{"formula": "rhombohedral Mg3Hg2STe4", "sg": "R3m", "case": "uniaxial strain ∥ [1-100]: +2%", "xc": "HSE06 hybrid DFT", "calculated minimum direct energy gap [eV]": 1.077, "ΔE vs. the undeformed cell [meV per atom]": 1.695, "uniaxial stress σ (positive in tension) [GPa]": 0.855}
{"formula": "monoclinic RbZn2Br5", "sg": "C2", "xc": "WC", "m_h* (harmonic average over directions) [m0]": 2.463}
{"formula": "tetragonal Co3Mn2Pd2Ni", "sg": "P-4m2", "xc": "PET-OMat-S (machine-learned potential)", "average volume per atom [A^3/atom]": 11.7}
{"formula": "tetragonal Ti2Ir2CoCuAl2", "sg": "P-4m2", "case": "all spins aligned parallel", "xc": "DFT (PBEsol)", "electronic density of states near the Fermi level (within about 0.4 eV) [states/eV per atom]": 0.563, "spin polarization P close to the Fermi level [%]": 20.67, "largest on-site spin moment [μ_B]": 1.048}
{"formula": "alpha-tungsten monoboride", "sg": "I41/amd", "case": "10 GPa", "xc": "r2SCAN meta-GGA", "electronic density of states near the Fermi level (within about 0.2 eV) [states/eV per atom]": 0.275}
{"formula": "MgPtO3", "sg": "P6322", "xc": "MACE-MPA-0 (machine-learned potential)", "remark": "without LO-TO splitting", "maximum zone-center phonon frequency (no LO-TO splitting) [cm-1]": 594}
{"formula": "α-gallium oxide", "case": "-2.4% equibiaxial strain in (10-10)", "xc": "HSE06 hybrid DFT", "average volume per atom [A^3/atom]": 9.4, "experimental value": "unstrained Ga2O3 (C2/m): volume = 10.44 Å³/atom (273 K, diffraction)"}
{"formula": "rhombohedral Lu2CCl2", "sg": "R-3m", "case": "3 GPa", "xc": "rev-vdW-DF2", "remark": "doubtful", "CBM effective mass [m0]": 0.43}
{"formula": "CO2", "sg": "P42/mnm", "case": "at 1.5 GPa", "xc": "rVV10", "remark": "without LO-TO splitting", "maximum zone-center phonon frequency (no LO-TO splitting) [cm-1]": 2278, "experimental value": "CO2 (alpha-CO2 (cubic), Pa-3): highest zone-centre phonon = 2344 cm⁻¹ (film, 65 K, infrared transmission spectroscopy)"}
{"formula": "monoclinic Au2InPd7Sn2", "sg": "Cm", "case": "5 GPa", "xc": "r2SCAN meta-GGA", "largest In–ligand distance in the first coordination shell [Å]": 3.069, "volume change [%]": -3.241}
{"formula": "cubic AuPbBi", "sg": "F-43m", "xc": "HSE06 hybrid DFT", "calculated band-gap energy [eV]": 0.00}
{"formula": "orthorhombic MgRuIn", "sg": "Amm2", "case": "-1.2% equibiaxial strain in (001)", "xc": "PET-MAD-S 1.6 (machine-learned potential)", "ΔE vs. the undeformed cell [meV per atom]": 3.399, "mean in-plane stress (negative in compression) [GPa]": -2.710}
{"formula": "tetragonal RuIn3", "sg": "P42/mnm", "xc": "r2SCAN meta-GGA", "average volume per atom [A^3/atom]": 22.5}
{"formula": "In2B2N3Sb", "sg": "Imm2", "xc": "HSE06 hybrid DFT", "calculated band-gap energy [eV]": 0.00}
{"formula": "Mg2ZnSb2", "sg": "P3m1", "xc": "HSE06 hybrid DFT", "average volume per atom [A^3/atom]": 24.7}
{"formula": "orthorhombic SrMgO2", "sg": "Cmcm", "xc": "MACE-MPA-0 (machine-learned potential)", "lowest zone-center optical phonon frequency (negative if imaginary) [cm-1]": 24.98}
{"formula": "tetragonal MgGeSe2", "sg": "P4/mmm", "xc": "PET-MAD-S 1.6 (machine-learned potential)", "average volume per atom [A^3/atom]": 21.6}
{"formula": "tetragonal PtNi4", "sg": "I4/m", "case": "+2.4% equibiaxial strain in (001)", "xc": "v2-sregTM", "magnetic moment [μB per atom]": 0.63}
{"formula": "Ba2Ga2O5", "sg": "Imma", "xc": "SCAN", "remark": "doubtful: it includes the strain energy of another functional's geometry", "E_f [eV/atom]": -2.51}
{"formula": "trigonal YGaN2", "sg": "P3m1", "case": "3 GPa", "xc": "DFT (PBEsol)", "CBM effective mass [m0]": 0.15}
{"formula": "tetragonal CsBe4As3", "sg": "P4/mmm", "case": "uniaxial strain ∥ [001]: -1.5%", "xc": "HSE06 hybrid DFT", "lattice parameter along the a axis [Å]": 3.803, "c-axis length [Å]": 10.24, "crystal density [g/cm3]": 4.412, "average nearest-neighbor distance [Å]": 2.444, "shortest Be nearest-neighbour distance [Å]": 2.252, "largest Be–ligand distance in the first coordination shell [Å]": 2.894}
{"formula": "monoclinic CdTeSe2", "sg": "C2/m", "xc": "optB88-vdW", "lowest zone-center optical phonon frequency (negative if imaginary) [cm-1]": -34.80}
{"formula": "In6AlGaP8", "sg": "Amm2", "xc": "r2SCAN meta-GGA", "average volume per atom [A^3/atom]": 24.3}
{"formula": "rhombohedral Mn3MoO6", "sg": "R-3", "xc": "DFT (PBEsol)", "refractive index at 193 nm": 1.789}
{"formula": "Au2CdSiSe3Te", "sg": "Cm", "case": "at 0.5 GPa", "xc": "DFT (PBEsol)", "average volume per atom [A^3/atom]": 24.7}
{"formula": "tetragonal Mg4GaSn5", "sg": "P4/mmm", "xc": "DFT (PBEsol)", "electronic density of states near the Fermi level (within about 0.2 eV) [states/eV per atom]": 0.423}
{"formula": "triclinic C30H16N9", "sg": "P-1", "xc": "DFT-LDA", "largest on-site spin moment [μ_B]": 0.001}
{"formula": "Ruddlesden-Popper Ba4Zr3S10", "sg": "I4/mmm", "case": "uniaxial strain ∥ [110]: +1.5%", "xc": "r²SCAN+SOC", "average volume per atom [A^3/atom]": 26.7}
{"formula": "monoclinic BaRuN3", "sg": "C2/m", "xc": "PET-OMAD-S (machine-learned potential)", "lowest zone-center optical phonon frequency (negative if imaginary) [cm-1]": 67.50}
{"formula": "monoclinic Nb4Ir3Pt", "sg": "P2/m", "xc": "r2SCAN meta-GGA", "average volume per atom [A^3/atom]": 15.9}
{"formula": "BaMn2As2", "sg": "I4/mmm", "xc": "r2SCAN meta-GGA", "magnetic moment [μB per atom]": 0.00}
{"formula": "cubic NaAg3HfTe4", "sg": "P-43m", "xc": "MS2", "remark": "doubtful: it includes the strain energy of another functional's geometry", "E_f [eV/atom]": -0.46}